{"compound": "Bi9AuNb4W4O36", "space_group": "Pm", "method": "DFT (r2SCAN)", "cell volume per atom [Å^3/atom]": 13.8}
{"compound": "BiAlS3", "space_group": "Pm", "method": "r²SCAN+rVV10", "magnetic moment per atom [μ_B/atom]": 0.00}
{"compound": "Bi3In4Te7", "space_group": "R-3m", "method": "r²SCAN+rVV10", "formation energy per atom [eV atom⁻¹]": -0.30}
{"compound": "NaZn5V5O17(SO4)", "space_group": "P1", "method": "r²SCANh", "cell volume per atom [Å^3/atom]": 12.1}
{"compound": "NaBa14GdNi16O32", "space_group": "Pm", "method": "r²SCAN+U", "formation energy per atom [eV atom⁻¹]": -1.98}
{"compound": "PbIn16Se7S16", "space_group": "Cmm2", "method": "HSEsol", "cell volume per atom [Å^3/atom]": 29.9}
{"compound": "Pt3SbP5", "space_group": "P3", "method": "hybrid DFT (HSE06)", "computed bandgap energy [eV]": 1.17}
{"compound": "AlSiTe3", "space_group": "P-31m", "method": "hybrid DFT (HSE06)", "computed smallest direct band-gap energy Eg,dir [eV]": 1.86, "computed band gap including spin-orbit coupling [eV]": 1.46}
{"compound": "La4NiO8", "space_group": "Cmmm", "method": "r²SCAN+U", "computed bandgap energy [eV]": 1.11}
{"compound": "HfZrBr8", "space_group": "P2", "method": "DFT (r2SCAN)", "computed bandgap energy [eV]": 3.24}
{"compound": "AgIn3As2S2", "space_group": "P-4m2", "method": "hybrid DFT (HSE06)", "computed smallest direct band-gap energy Eg,dir [eV]": 0.68, "computed band gap including spin-orbit coupling [eV]": 0.62}
{"compound": "Ca3CdZnAs2S2", "space_group": "R-3m", "system": "neutral S vacancy", "method": "r²SCAN+rVV10", "net moment change per monovacancy (ΔM_vac) [Bohr magnetons]": 0.00}
{"compound": "Fe2VAl", "space_group": "P4/mmm", "method": "hybrid DFT (HSE06)", "computed bandgap energy [eV]": 0.77}
{"compound": "K2InCr2HfS8", "space_group": "C2/m", "method": "DFT (r2SCAN)", "cell volume per atom [Å^3/atom]": 24.6}
{"compound": "Ba2CuAgAs2", "space_group": "Pmma", "method": "hybrid DFT (HSE06)", "computed smallest direct band-gap energy Eg,dir [eV]": 0.44, "computed band gap including spin-orbit coupling [eV]": 0.34}
{"compound": "Ge2As2S5", "space_group": "P-3m1", "method": "r²SCAN+rVV10", "magnetic moment per atom [μ_B/atom]": 0.00}
{"compound": "CuSc15O16(SeO3)8", "space_group": "P1", "method": "DFT (r2SCAN)", "formation energy per atom [eV atom⁻¹]": -2.61}
{"compound": "Pd2AuPb", "space_group": "P4/mmm", "system": "(111) slab, slab: large", "method": "DFT (r2SCAN)", "r2SCAN-calculated hydrogen adsorption energy ΔE_H [eV]": -0.20, "r2SCAN-calculated sulfur adsorption energy ΔE_S [eV]": -0.90, "E_ads(H) − E_ads(S) (r2SCAN) [eV]": 0.70}
{"compound": "KHf2N3", "space_group": "P63/mmc", "method": "DFT (r2SCAN)", "magnetic moment per atom [μ_B/atom]": 0.00}
{"compound": "LuSiO2N", "space_group": "C2/c", "method": "an estimate of Ce³⁺'s light (PBEsol ΔSCF and a learned potential's force constants, scaled to measurement)", "estimated Ce³⁺ 5d–4f photoluminescence (PL) energy [eV]": 3.34}
{"compound": "HgCdO2", "space_group": "R-3m", "method": "hybrid DFT (HSE06)", "cell volume per atom [Å^3/atom]": 16.6, "experiment": "HgCdO2 (C2/m): volume 15.04 Å³/atom (diffraction)"}
{"compound": "ScTaC2", "space_group": "R-3m", "method": "DFT (r2SCAN)", "bulk modulus B [GPa]": 244}
{"compound": "Ni2Pt8Cu3Zn2Al", "space_group": "P4/mmm", "method": "DFT (r2SCAN)", "cell volume per atom [Å^3/atom]": 13.6}
{"compound": "Y7Ga16Bi", "space_group": "P6/mmm", "system": "(10-11) slab", "method": "DFT (r2SCAN)", "surface energy per unit area [J/m²]": 0.99}
{"compound": "NiCr3Ru4(BO3)8", "space_group": "R-3", "system": "neutral O vacancy", "method": "DFT (r2SCAN)", "net moment change per monovacancy (ΔM_vac) [Bohr magnetons]": 2}
{"compound": "dimolybdenum phosphide", "space_group": "P21/m", "system": "(011) slab", "method": "DFT (r2SCAN)", "surface energy per unit area [J/m²]": 2.10}
{"compound": "MnRu3", "space_group": "P63/mmc", "system": "(20-21) slab", "method": "DFT (r2SCAN)", "work function φ [eV]": 4.73}
{"compound": "Zr8C7Sb2", "space_group": "P-3m1", "method": "DFT (PBEsol)", "computed bandgap energy [eV]": 0.00}
{"compound": "SrCe2O4", "space_group": "Fd-3m", "method": "DFT (r2SCAN)", "bulk modulus B [GPa]": 97}
{"compound": "GaAl3O6", "space_group": "R-3c", "method": "PBE0", "formation energy per atom [eV atom⁻¹]": -2.85}
{"compound": "Ga2C4H12Te2IBr", "space_group": "P1", "system": "Zn dopant on a Ga site", "method": "r²SCAN+rVV10, against HSE06's band edges", "energy of the defect's acceptor level (E_VBM = 0) [eV]": 0.66, "depth of the deepest CTL from the closest band edge [eV]": 0.66, "defect emission peak energy [eV]": 1.20, "classical capture barrier [eV]": 0.80}
{"compound": "Hf4Au2Zn", "space_group": "I4/mmm", "system": "neutral Zn vacancy", "method": "DFT (r2SCAN)", "net moment change per monovacancy (ΔM_vac) [Bohr magnetons]": 0.00}